[HSE06] GaHfO₃ in P3̄1m, no. 162: computed minimum direct band gap = 4.41 eV, computed energy gap including spin-orbit interaction = 3.81 eV
[HSE06] Ba₂ThSn₂P₄ in P3̄m1, no. 164: computed minimum direct band gap = 0.66 eV, computed energy gap including spin-orbit interaction = 0.27 eV
[r2SCAN] UB₆O₁₂ in Pc, no. 7: computed minimum direct band gap = 1.64 eV
[HSE06] SrCu2GeSe4 in P3121: computed minimum direct band gap = 1.69 eV
[HSE06] Ag₂SiF₆ in C2/m, no. 12: computed minimum direct band gap = 4.76 eV, computed energy gap including spin-orbit interaction = 4.44 eV
[HSE06] ordered Cs₀.₅K₁.₅SiAs₂ in C2/m, no. 12: computed minimum direct band gap = 2.17 eV, computed energy gap including spin-orbit interaction = 1.71 eV
[HSE06] monoclinic ZrMo₂O₈ in C2/c, no. 15: computed minimum direct band gap = 4.45 eV, computed energy gap including spin-orbit interaction = 4.35 eV
[HSE06] BiRuS in P2₁/c, no. 14: computed minimum direct band gap = 1.04 eV, computed energy gap including spin-orbit interaction = 0.84 eV
[HSE06] SnGeSiO₆ in P4₂nm, no. 102: computed minimum direct band gap = 4.13 eV, computed energy gap including spin-orbit interaction = 4.13 eV, calculated density = 6.07 g cm⁻³, decomposition energy (negative if stable) = 134 meV per atom
[HSE06] BaBi₂O₆ in P3̄1m, no. 162: computed minimum direct band gap = 2.99 eV, computed energy gap including spin-orbit interaction = 2.98 eV, calculated density = 6.94 g cm⁻³, decomposition energy (negative if stable) = -11 meV per atom [measured: optical gap 2.6 eV (diffuse reflectance), band gap 2.6 eV (powder, 295 K, diffuse reflectance)]
[HSE06] AuVO₃ in Pbcm, no. 57: computed minimum direct band gap = 1.08 eV
[HSE06] Co(SCN)₂ in C2/m, no. 12: computed minimum direct band gap = 1.90 eV [measured: band gap 3.2 eV (powder, diffuse reflectance)]
[HSE06] CaSnN2 in Pna21: computed minimum direct band gap = 2.49 eV, computed energy gap including spin-orbit interaction = 2.49 eV [measured: CaSnN2 (R-3m): band gap 2.3 eV (UV-vis diffuse reflectance)]
[HSE06] CsGa(NH₂)F₃ in P2₁2₁2₁, no. 19: computed minimum direct band gap = 5.42 eV, computed energy gap including spin-orbit interaction = 5.42 eV, calculated density = 3.41 g cm⁻³, decomposition energy (negative if stable) = 72 meV per atom
[HSE06] GeSi₄H₂Br in C2/m, no. 12: computed minimum direct band gap = 2.14 eV, computed energy gap including spin-orbit interaction = 1.95 eV
[HSE06] TaAsO₄ in P2₁/c, no. 14: computed minimum direct band gap = 4.71 eV
[HSE06] BaSc₂Te₄ in Pnma, no. 62: computed minimum direct band gap = 1.10 eV, computed energy gap including spin-orbit interaction = 0.84 eV
[HSE06] K2TeSe3 in P213: computed minimum direct band gap = 2.21 eV
[r2SCAN] LiTaN2 in R-3m: computed minimum direct band gap = 2.26 eV
[HSE06+D3] Hg₃Ga₂Sn₆I₁₄Br₂Cl₈ in P1̄, no. 2: computed minimum direct band gap = 2.64 eV, computed energy gap including spin-orbit interaction = 2.52 eV, calculated density = 4.90 g cm⁻³, decomposition energy (negative if stable) = 48 meV per atom
[r2SCAN+rVV10] ordered IrAsTe₀.₃₇₅Se₀.₆₂₅ in P1, no. 1: computed minimum direct band gap = 1.32 eV
[HSE06] KCr₃Ir₂S₈ in C2/m, no. 12: computed minimum direct band gap = 1.79 eV
[HSE06] GdIn17SnSe8S9 in P3m1: computed minimum direct band gap = 1.32 eV
[HSE06] ordered Ga₀.₅Al₀.₅SiSe in R3̄m, no. 166: computed minimum direct band gap = 1.74 eV, computed energy gap including spin-orbit interaction = 1.72 eV
[HSE06] Si6C6H7 in Cm: computed minimum direct band gap = 3.24 eV
[HSE06] Hf₂O₃Te in Pca2₁, no. 29: computed minimum direct band gap = 1.96 eV
[HSE06] Hf₃Pd₂CuInSn₂ in P3m1, no. 156: computed minimum direct band gap = 1.10 eV, computed energy gap including spin-orbit interaction = 0.29 eV
[HSE06] Sr₂CaGa₂S₅F₂ in I4̄m2, no. 119: computed minimum direct band gap = 0.24 eV
[HSE06] Cs₂Ga(NH₂)F₄ in P2₁, no. 4: computed minimum direct band gap = 4.95 eV, computed energy gap including spin-orbit interaction = 4.95 eV, calculated density = 3.99 g cm⁻³, decomposition energy (negative if stable) = 74 meV per atom
[HSE06] NaDyS₂ in R3̄m, no. 166 (remark: 4f levels left out): computed minimum direct band gap = 4.06 eV
[HSE06] SrMoN₂ in P6₃/mmc, no. 194: computed minimum direct band gap = 1.62 eV, computed energy gap including spin-orbit interaction = 0.17 eV
[HSE06] Pb4B6O13 in I-43m: computed minimum direct band gap = 4.13 eV, computed energy gap including spin-orbit interaction = 3.69 eV, calculated density = 6.77 g cm⁻³, decomposition energy (negative if stable) = 155 meV per atom